HSE06+D3(BJ) gives Ti2ZrSe6 [R-3, rhombohedral] (+4.5% (0001) biaxial strain) a theoretical smallest direct gap of 0.517 eV, an energy relative to the unstrained cell of 38.64 meV/atom and a mean in-plane stress, positive in tension of 5.989 GPa.
HSE predicts that SnSTe [I2_12_12_1, orthorhombic] (uniaxially strained by -1% along [100]) has a theoretical smallest direct gap of 1.879 eV, an energy relative to the unstrained cell of 0.196 meV/atom and a uniaxial stress, positive in tension of -0.170 GPa.
PBE0+SOC gives Al4InSbAs4 [Imm2, orthorhombic] a theoretical smallest direct gap of 2.137 eV.
LC-ωPBE+SOC gives Mg4RbSb3 [P4/mmm, tetragonal] a theoretical smallest direct gap of 5.304 eV, a shear modulus (Hill average) of 13.40 GPa, a Young's modulus (Hill average) of 34.17 GPa, an elastic constant C11 of 71.40 GPa, an elastic constant C12 of 10.06 GPa and an elastic constant C13 of 9.33 GPa.
As measured, BeSe (zincblende, F-43m) has a smallest direct gap of 5.5 eV (direct gap at zone centre). N12 predicts that beryllium selenide (BeSe) [P-3m1, trigonal] has a theoretical smallest direct gap of 4.017 eV.
HSE gives ordered In0.5Al0.5Sb [R3m, rhombohedral] a theoretical smallest direct gap of 1.065 eV.
HSE gives GaBa3O4F [I4/mcm, tetragonal] a theoretical smallest direct gap of 5.783 eV.
r²SCAN gives Al2Ga2BP5 [R3m, rhombohedral] (+0.5% (10-10) biaxial strain) a theoretical smallest direct gap of 1.062 eV.
r²SCAN predicts that Nb2S5 [C2/m, monoclinic] (remark: doubtful: it relaxed to a cell whose proportions differ from the given one's by over 8%) has a theoretical smallest direct gap of 0.760 eV.
GGA-PBEsol predicts that LuRbTe2 [R-3m, rhombohedral] has a theoretical smallest direct gap of 1.996 eV.
HSE predicts that tetragonal barium tungstate has a theoretical smallest direct gap of 6.382 eV.
MN12-SX predicts that Cd4SSe2Te [P-4m2, tetragonal] has a theoretical smallest direct gap of 1.290 eV.
Measurements on unstrained InGaS3 (P61) find a band gap of 2.73 eV (imaging spectroscopic ellipsometry). DFT-LDA predicts that InGaS3 [Cmc21] (+1.5% biaxial strain in the (010) plane, other dimensions held) has a theoretical smallest direct gap of 1.425 eV.
HSE gives calcium hexafluorotitanate (CaTiF6) [C2/m, monoclinic] a theoretical smallest direct gap of 7.133 eV.
HSE predicts that ZnCd2MgSSe3 [Pm, monoclinic] has a theoretical smallest direct gap of 1.904 eV.
HSEsol predicts that Zn2HgSSe2 [Cm, monoclinic] has a theoretical smallest direct gap of 1.316 eV.
HSE gives ZrMgNa2Se4 [P2/m, monoclinic] (+0.5% (010) biaxial strain) a theoretical smallest direct gap of 1.482 eV.
GGA-PBEsol gives CN [Pnnm] (-4.5% biaxial strain in the (010) plane) a theoretical smallest direct gap of 4.744 eV.
PBE0-1/3 gives LiScSTe [R-3m, rhombohedral] a theoretical smallest direct gap of 3.823 eV.
rev-vdW-DF2 gives Sn2Ge2SSe3 [Pm, monoclinic] (+1% (001) biaxial strain) a theoretical smallest direct gap of 1.046 eV.
CAM-B3LYP predicts that Ta2AlLaO8 [Imm2, orthorhombic] has a theoretical smallest direct gap of 7.856 eV.
r²SCAN gives GeF3 [Fm-3m, cubic] a theoretical smallest direct gap of 4.889 eV.
Hartree-Fock predicts that Mg4ZnCdO6 [C2/m] has a theoretical smallest direct gap of 13.15 eV.
r2SCAN+D4 gives KCuCl2 [I-42d] (-0.75% biaxial strain in the (001) plane) a theoretical smallest direct gap of 1.900 eV.